* Na$_2$Bi$_2$O$_2$SSe [P4mm, #99], -1.5% [001] uniaxial strain: PBEsol (remark: doubtful) mean electronic relative permittivity 8.417, long-wavelength refractive index (mean over directions) 2.901
* Ga2AlB3N2As4 [Cm]: r²SCAN volume 14.6 Å³/atom
* BaCa2S3 [Immm]: PBEsol hole mass (harmonic mean over directions) 0.688 m_e, shear modulus (Hill average) 24.56 GPa, Young's modulus (Hill average) 62.86 GPa, Poisson's ratio (Hill average) 0.280, longitudinal speed of sound in a polycrystal 4.958 km/s
* CSi$_5$ [P2/m, #10]: LDA energy of formation 0.25 eV/atom
* BaSrPd$_2$Ga$_2$ [P$\bar{3}$m1, #164]: r²SCAN volume 25.9 Å³/atom
* Pt$_2$MgGa [P4/mmm, #123]: PBEsol volume 15.0 Å³/atom
* BeZnS$_2$ [I$\bar{4}$2d, #122]: r²SCAN-L hole mass (harmonic mean over directions) 0.680 m_e
* CsSrBi [P4/nmm, #129]: PET-OMAD-S (machine-learned potential) volume 48.5 Å³/atom
* Zr2TiVN4 [P3m1]: RPA@r²SCAN energy of formation -1.46 eV/atom
* B5N4As [I-4]: r²SCAN (remark: without LO-TO splitting) top optical phonon 1035 cm-1
* NbNi$_4$ [I4/m, #87]: HSE06 elastic constant C33 289.7 GPa, elastic constant C44 111.7 GPa, Poisson's ratio (Hill average) 0.347, longitudinal speed of sound in a polycrystal 5.893 km/s, transverse speed of sound in a polycrystal 2.854 km/s, elastic Debye temperature 420.9 K
* PdNi$_2$Sn$_4$ [R$\bar{3}$m, #166]: r²SCAN volume 19.1 Å³/atom
* LuAlCO [P63mc]: PBEsol birefringence (extraordinary less ordinary index) -0.415
* Pb$_5$SnS$_5$Se [P3m1, #156], +3.6% (0001) biaxial strain: LDA energy relative to the unstrained cell 16.80 meV/atom, mean in-plane stress, positive in tension 2.777 GPa
* Ba$_2$Bi$_2$O$_2$S$_3$ [C2/m, #12], -2.25% biaxial (100) strain at constant perpendicular cell length: PBEsol+D3(BJ) theoretical band gap 1.62 eV
* 4H-zinc sulfide, [1$\bar{1}$00]–[11$\bar{2}$0] shear strain: +6.75%: r²SCAN (remark: without LO-TO splitting) top optical phonon 341 cm-1; vs measured: unstrained ZnS (F-43m): highest zone-centre phonon 276.9 cm⁻¹ (inelastic neutron scattering at room temperature)